First-principles data

Experimentally, C2H8MgN2O4S2 (P21/c) has a volume of 12.83 Å³/atom (diffraction). r2SCAN+D3(BJ) gives monoclinic C₂H₈MgN₂O₄S₂ (P2₁/c) a volume of 12.0 Å³ per atom. HSE06 gives rhombohedral PbCdSTe (R3m) (-1.5% biaxial strain in the (0001) plane) a volume of 26.7 Å³ per atom. PET-OMat-S (machine-learned potential) predicts that tetragonal Ru₃Ir₂NiAl₂ (P4/mmm) has a volume of 13.5 Å³ per atom. PET-OMAD-S+D3(BJ) (machine-learned potential) gives CdZnS2 (P3m1) (+1% biaxial strain in the (0001) plane) a volume of 21.5 Å³ per atom. PBEsol predicts that orthorhombic Ni₆FeCo₅ (Immm) has a volume of 10.6 Å³ per atom. rigid-ion Morse (force field) gives monoclinic TiZrO₄ (C2/m) (+1.5% uniaxial strain along [001]) a volume of 13.6 Å³ per atom. r2SCAN+D3(BJ) gives rhombohedral Ag₂IrCl₆ (R-3) a volume of 22.3 Å³ per atom. CHGNet 0.3.0 (machine-learned potential) predicts that Li2CdSiS2Se2 (Cc) (-1.5% biaxial strain in the (001) plane) has a volume of 22.9 Å³ per atom. PBEsol predicts that Co7Ge (Fm-3m) has a volume of 10.6 Å³ per atom. PBEsol gives hexagonal Y₃PdNiCuSi₃ (P-6) a volume of 17.2 Å³ per atom. vdW-DF3-opt1 predicts that tetragonal TaPd (P4/nmm) has a volume of 16.3 Å³ per atom. SevenNet-l3i5 (machine-learned potential) predicts that tetragonal TaCoRh₆ (P4/mmm) has a volume of 14.3 Å³ per atom. As measured, HgTe (F-43m) has a volume of 33.50 Å³/atom (diffraction). r²SCAN gives coloradoite (mercury telluride) a volume of 35.6 Å³ per atom. GFN1-xTB (tight binding) gives monoclinic Ag₉Cu (C2/m) (at 4 GPa) a volume of 17.8 Å³ per atom. PBEsol predicts that trigonal Sr₃MgFe₂O₉ (P-3m1) (-3% biaxial strain in the (0001) plane) has a volume of 10.8 Å³ per atom. PET-OMat-S (machine-learned potential) gives triclinic AgBiS (P1) a volume of 27.9 Å³ per atom.